Simulation summary

formula  space group  case  method  result  experiment
magnesium cadmium tin oxide MgCdSn₂O₆  Cm  -  PBE  mean atomic volume 13.7 Å³/atom  -
tantalum niobium tungsten sulfide Ta₂NbWS₈  P-1  -  PET-MAD-S 1.6 (machine-learned potential)  G_VRH 67.82 GPa; modulus of elasticity (Hill average) 158.0 GPa  -
hafnium tantalum niobium oxide HfTa₂NbO₈  Imm2  uniaxial strain ∥ [010]: -1%  PBEsol  DOS near EF (about ±0.4 eV) 0.380 states/eV per atom; elastic strain energy 1.400 meV/atom; uniaxial tensile stress (negative in compression) -3.784 GPa  -
beta-bismuth monoiodide  -  (100)-plane biaxial strain: +1%, cell clamped out of plane  rev-vdW-DF2  calculated band gap 0.50 eV  BiI (C2/m): band gap 0.12 eV (at 316 K, by angle-resolved photoemission, on a single crystal)
Na₂Cu₂TeO₆  C2/m  -  r2SCAN  net magnetization 0.00 μB/atom  -
indium aluminum oxide InAlO₃  R32  -  SevenNet-0 (machine-learned potential)  softest optical mode frequency at q = 0 (negative if unstable) 140.2 cm-1  -
MnO2  Fd-3m  -  r2SCAN  largest on-site spin moment 2.929 Bohr magnetons  MnO2 (P42/mnm): ordered moment 2.34 μB (for Mn)
Cu₄SiCO₆  C2  4 GPa  RPBE  mean atomic volume 14.0 Å³/atom  -
TiSiN₂O  Cc  uniaxial strain ∥ [001]: +0.5%  LDA  calculated minimum vertical band gap 2.377 eV  -
rhombohedral aluminum carbide  -  (11-20) biaxial strain, ε = +1.5%  PBEsol  lattice strain perpendicular to the (11-20) planes -0.748 %  -
NiSi2  I4/mcm  -  MACE-MPA-0 (machine-learned potential)  mean atomic volume 12.6 Å³/atom  NiSi2 (Fm-3m): volume 13.17 Å³/atom (diffraction)
cesium silver oxide CsAg₃O₂  P-3m1  (0001) biaxial strain, ε = -1.6%  PBEsol  elastic strain energy 2.370 meV/atom; direction-averaged in-plane stress σip (positive for tension) -0.909 GPa  -